Calculated properties

With HSE06, we obtain for europium dicarbide (EuC2) [I4/mmm, No. 139] (remark: without LO-TO splitting) a highest-frequency Γ mode without LO–TO splitting of 1908 cm-1. Measurements on EuC2 (C2/c) find a highest zone-centre phonon of 1837 cm⁻¹ (powder, Raman).
Calculations on magnesium dicarbide (MgC2) [P42/mnm, No. 136] ((001) in-plane biaxial strain of -0.5%) with r²SCAN (remark: without LO-TO splitting) yield a highest-frequency Γ mode without LO–TO splitting of 1986 cm-1.
Calculations on the silver indium ruthenium hydride AgInRuH6 [P312, No. 149] with PBEsol (remark: without LO-TO splitting) yield a highest-frequency Γ mode without LO–TO splitting of 1822 cm-1.
With PET-MAD-S 1.6 (machine-learned potential), we obtain for InGaAl2Sb4 [I-4] (remark: without LO-TO splitting) a highest-frequency Γ mode without LO–TO splitting of 315 cm-1.
With PBEsol, we obtain for ScAl5N6 [P-4m2] (-1.6% biaxial strain in the (110) plane) (remark: without LO-TO splitting) a highest-frequency Γ mode without LO–TO splitting of 834 cm-1.
With r²SCAN, we obtain for ordered Si0.5Ge0.5 [R-3m, No. 166] (remark: without LO-TO splitting) a highest-frequency Γ mode without LO–TO splitting of 490 cm-1. In experiments on Si0.5Ge0.5 (diamond-type random alloy, Fd-3m), the highest zone-centre phonon is 490 cm⁻¹ (film, 300 K, Raman scattering).
With r²SCAN, we obtain for the Nb-Mn compound Nb5Mn [Cmmm, No. 65] (remark: without LO-TO splitting) a highest-frequency Γ mode without LO–TO splitting of 252 cm-1.
With MACE-MPA-0 (machine-learned potential), we obtain for LiCo2Si [Fm-3m] (remark: without LO-TO splitting) a highest-frequency Γ mode without LO–TO splitting of 467 cm-1.
Calculations on cubic perovskite BaFeO3 with BLYP (remark: without LO-TO splitting) yield a highest-frequency Γ mode without LO–TO splitting of 422 cm-1.
With PBEsol, we obtain for the francium lutetium telluride FrLuTe2 [P63/mmc, No. 194] (remark: without LO-TO splitting) a highest-frequency Γ mode without LO–TO splitting of 153 cm-1.
Calculations on the Co-Ni-Sn compound Co2NiSn2 [R3m, No. 160] with PET-OMat-S (machine-learned potential) (remark: without LO-TO splitting) yield a highest-frequency Γ mode without LO–TO splitting of 219 cm-1.
With PET-OMAD-S (machine-learned potential), we obtain for zinc indium selenide (ZnIn2Se4) [P-42m, No. 111] (remark: without LO-TO splitting) a highest-frequency Γ mode without LO–TO splitting of 210 cm-1.
Calculations on the Sc-Pd-Cu compound Sc2PdCu2 [I4/mmm, No. 139] with PBEsol (remark: without LO-TO splitting) yield a highest-frequency Γ mode without LO–TO splitting of 280 cm-1.
With PBE0, we obtain for AgCd2InS4 [I-42m] (at 1.5 GPa) (remark: without LO-TO splitting) a highest-frequency Γ mode without LO–TO splitting of 328 cm-1.
Calculations on ordered Pb2Si0.5Ge2.5 [Cm, No. 8] (cell parameters taken from Sn4SiGe5) with PET-OMat-S (machine-learned potential) (remark: without LO-TO splitting) yield a highest-frequency Γ mode without LO–TO splitting of 359 cm-1.
With PBEsol, we obtain for the Pt-Pd compound PtPd2 [Cmcm, No. 63] (remark: without LO-TO splitting) a highest-frequency Γ mode without LO–TO splitting of 223 cm-1.
Calculations on ordered Sn0.3Si0.7 [I-4m2, No. 119] (-3% [110] uniaxial strain) with r²SCAN (remark: without LO-TO splitting) yield a highest-frequency Γ mode without LO–TO splitting of 474 cm-1.
With HISS, we obtain for NiAs-type niobium(II) sulfide ((10-10) in-plane biaxial strain of -1.5%) (remark: without LO-TO splitting) a highest-frequency Γ mode without LO–TO splitting of 414 cm-1.
Calculations on PbSi3CGe3 [Amm2, No. 38] ((010) in-plane biaxial strain of +0.75%) with HSE06 (remark: without LO-TO splitting) yield a highest-frequency Γ mode without LO–TO splitting of 635 cm-1.
With r²SCAN, we obtain for MgGaAlSeS2Te [P1, No. 1] ((001) in-plane biaxial strain of +0.8%) (remark: without LO-TO splitting) a highest-frequency Γ mode without LO–TO splitting of 433 cm-1.
With PBEsol, we obtain for SrTiO3 [P21/m] (+3% uniaxial strain along [001], other dimensions held) (remark: without LO-TO splitting) a highest-frequency Γ mode without LO–TO splitting of 827 cm-1. As measured, unstrained SrTiO3 (cubic perovskite, Pm-3m) has a highest zone-centre phonon of 544 cm⁻¹ (single crystal, 300 K, infrared ellipsometry).
With r2SCAN+D3(BJ), we obtain for discandium trisulfide (Sc2S3) [R-3, No. 148] (at 2 gigapascals) (remark: without LO-TO splitting) a highest-frequency Γ mode without LO–TO splitting of 373 cm-1.
With PBEsol, we obtain for the Mn-Pb-Al compound MnPbAl2 [I4/mmm, No. 139] (cell parameters taken from MnGaAl2) (remark: without LO-TO splitting) a highest-frequency Γ mode without LO–TO splitting of 396 cm-1.
With PBEsol, we obtain for Rb2SeCl6 [Fm-3m, No. 225] (remark: without LO-TO splitting) a highest-frequency Γ mode without LO–TO splitting of 284 cm-1.